| Compound | Symmetry | Case | Theory | Remark | Result | observed |
|---|---|---|---|---|---|---|
| Fe4GeSi3Y2 | Amm2 | -2.4% biaxial strain parallel to (001) | r2SCAN meta-GGA | - | frequency of the lowest Γ-point optical mode (negative values denote imaginary frequencies) 106.8 cm-1 | - |
| Cd3S4TeZn2 | R3m | - | DFT (PBEsol) | - | frequency of the lowest Γ-point optical mode (negative values denote imaginary frequencies) 28.02 cm-1 | - |
| PbSc2 | P6_3/mmc | - | HSE06 hybrid DFT | - | frequency of the lowest Γ-point optical mode (negative values denote imaginary frequencies) -39.26 cm-1 | - |
| Ca2LaS3 | P-3m1 | - | DFT (PBEsol) | - | frequency of the lowest Γ-point optical mode (negative values denote imaginary frequencies) 106.8 cm-1 | - |
| BaNbP2O8 | C2/m | - | DFT (PBEsol) | - | frequency of the lowest Γ-point optical mode (negative values denote imaginary frequencies) 49.14 cm-1 | - |
| CaLaNi2Si4 | Amm2 | at 2 GPa | DFT (PBEsol) | - | frequency of the lowest Γ-point optical mode (negative values denote imaginary frequencies) 123.1 cm-1 | - |
| NbCu | P4/mmm | - | HSE06 hybrid DFT | - | frequency of the lowest Γ-point optical mode (negative values denote imaginary frequencies) 181.5 cm-1 | - |
| BaCaO2 | P4/mmm | - | HSE06 hybrid DFT | - | frequency of the lowest Γ-point optical mode (negative values denote imaginary frequencies) -193.0 cm-1 | - |
| MoNi | Pmma | - | MACE-MPA-0 (machine-learned potential) | - | frequency of the lowest Γ-point optical mode (negative values denote imaginary frequencies) 51.28 cm-1 | - |
| Cd2ZnSeTe2 | Imm2 | - | PET-OMAD-S (machine-learned potential) | - | frequency of the lowest Γ-point optical mode (negative values denote imaginary frequencies) 33.46 cm-1; average κL at 300 K 3.735 W m-1 K-1; mean κ_lat of the monoisotopic crystal at T = 300 K 3.790 W m-1 K-1 | - |
| BaCaN4 | C2 | - | WC | - | frequency of the lowest Γ-point optical mode (negative values denote imaginary frequencies) 123.8 cm-1 | - |
| Li3NbSe2Te2 | Cmm2 | - | MACE-MPA-0 (machine-learned potential) | - | frequency of the lowest Γ-point optical mode (negative values denote imaginary frequencies) 42.12 cm-1 | - |
| Lu3S8Sc | P1 | - | MACE-MPA-0 (machine-learned potential) | - | frequency of the lowest Γ-point optical mode (negative values denote imaginary frequencies) 60.61 cm-1 | - |
| Cl4In2RbTl | P2/m | +3.6% biaxial strain parallel to (010) | r2SCAN meta-GGA | - | frequency of the lowest Γ-point optical mode (negative values denote imaginary frequencies) -64.30 cm-1; average high-frequency dielectric constant 3.728; long-wavelength refractive index n∞ averaged over polarisation directions 1.931 | - |
| O5PTa | P4/nmm | - | r2SCAN+D3(BJ) | - | frequency of the lowest Γ-point optical mode (negative values denote imaginary frequencies) -42.93 cm-1; average high-frequency dielectric constant 3.735; long-wavelength refractive index n∞ averaged over polarisation directions 1.933; double refraction (ne − no) 0.060 | - |
| cesium nitrate | R32 | - | DFT (PBEsol) | - | frequency of the lowest Γ-point optical mode (negative values denote imaginary frequencies) -53.60 cm-1; average high-frequency dielectric constant 2.122; long-wavelength refractive index n∞ averaged over polarisation directions 1.457; double refraction (ne − no) -0.161 | CsNO3 (hexagonal, P31): refractive index 1.55 |
| NbO8P2Pb | C2/m | - | SevenNet-0 (machine-learned potential) | - | frequency of the lowest Γ-point optical mode (negative values denote imaginary frequencies) 14.58 cm-1 | - |
| CrB-type tungsten monoboride | - | uniaxially strained by +1% along [001], zero transverse strain | DFT (PBEsol) | - | frequency of the lowest Γ-point optical mode (negative values denote imaginary frequencies) 155.0 cm-1 | - |
| FePdPtTa | I-4m2 | +2% biaxial strain parallel to (001), zero out-of-plane strain | PET-OMat-S (machine-learned potential) | - | frequency of the lowest Γ-point optical mode (negative values denote imaginary frequencies) 106.1 cm-1 | - |
| I2MoO2 | Cc | in the unit cell of MoO2Br2 | r2SCAN+rVV10 | - | frequency of the lowest Γ-point optical mode (negative values denote imaginary frequencies) 48.10 cm-1 | - |
| AuGeAs | R3m | - | PET-OMat-S (machine-learned potential) | - | frequency of the lowest Γ-point optical mode (negative values denote imaginary frequencies) 72.26 cm-1 | - |
| LaWO4 | Cmmm | on the lattice of ScWO4 | MACE-MPA-0 (machine-learned potential) | doubtful: it relaxed to a cell whose proportions differ from the given one's by over 8% | frequency of the lowest Γ-point optical mode (negative values denote imaginary frequencies) -224.4 cm-1 | - |
| Al4As4GaP | Imm2 | external pressure of 6 GPa | r2SCAN meta-GGA | - | frequency of the lowest Γ-point optical mode (negative values denote imaginary frequencies) 76.64 cm-1 | - |
| In4SSe | C2/m | +2% biaxial strain parallel to (001) | r2SCAN meta-GGA | - | frequency of the lowest Γ-point optical mode (negative values denote imaginary frequencies) 38.28 cm-1 | - |
| Rb2PbCd2Se4 | C2/m | +3% uniaxial strain along [010] | DFT (PBEsol) | - | frequency of the lowest Γ-point optical mode (negative values denote imaginary frequencies) 35.57 cm-1; average high-frequency dielectric constant 6.551; long-wavelength refractive index n∞ averaged over polarisation directions 2.560 | - |
| LiLuZn | P-62m | - | r2SCAN meta-GGA | - | frequency of the lowest Γ-point optical mode (negative values denote imaginary frequencies) 83.16 cm-1 | - |
| VTiSi | P4/nmm | - | PET-OMat-S (machine-learned potential) | - | frequency of the lowest Γ-point optical mode (negative values denote imaginary frequencies) 116.9 cm-1 | - |
| AgCo3NbNi | R3m | +1.5% biaxial strain parallel to (0001) | DFT (PBEsol) | - | frequency of the lowest Γ-point optical mode (negative values denote imaginary frequencies) 124.3 cm-1 | - |
| CsPbO6I | P312 | - | r2SCAN meta-GGA | - | frequency of the lowest Γ-point optical mode (negative values denote imaginary frequencies) 52.89 cm-1; average high-frequency dielectric constant 3.190; long-wavelength refractive index n∞ averaged over polarisation directions 1.786 | - |
| TaSiSb | P4/nmm | - | DFT (PBEsol) | - | frequency of the lowest Γ-point optical mode (negative values denote imaginary frequencies) 88.37 cm-1; basal-plane resistivity due to electron-phonon scattering at 300 K 25.59 μΩ-cm; c-axis electron-phonon resistivity at 300 K 33.66 μΩ-cm; electron-phonon coupling constant λ 0.152; electron mean free path (EMFP) at 300 K 14.01 nm | - |
| Ga3InP2Sb2 | R3m | - | DFT-LDA | - | frequency of the lowest Γ-point optical mode (negative values denote imaginary frequencies) 29.84 cm-1 | - |
| GeO2 | I-4m2 | - | r2SCAN meta-GGA | - | frequency of the lowest Γ-point optical mode (negative values denote imaginary frequencies) 14.64 cm-1; average high-frequency dielectric constant 2.498; long-wavelength refractive index n∞ averaged over polarisation directions 1.580; double refraction (ne − no) -0.003 | GeO2 (P42/mnm): electronic permittivity 4.1 (in the basal plane); GeO2 (hexagonal, P3121): size of the birefringence 0.04; GeO2 (quartz, P3121): refractive index 1.735 |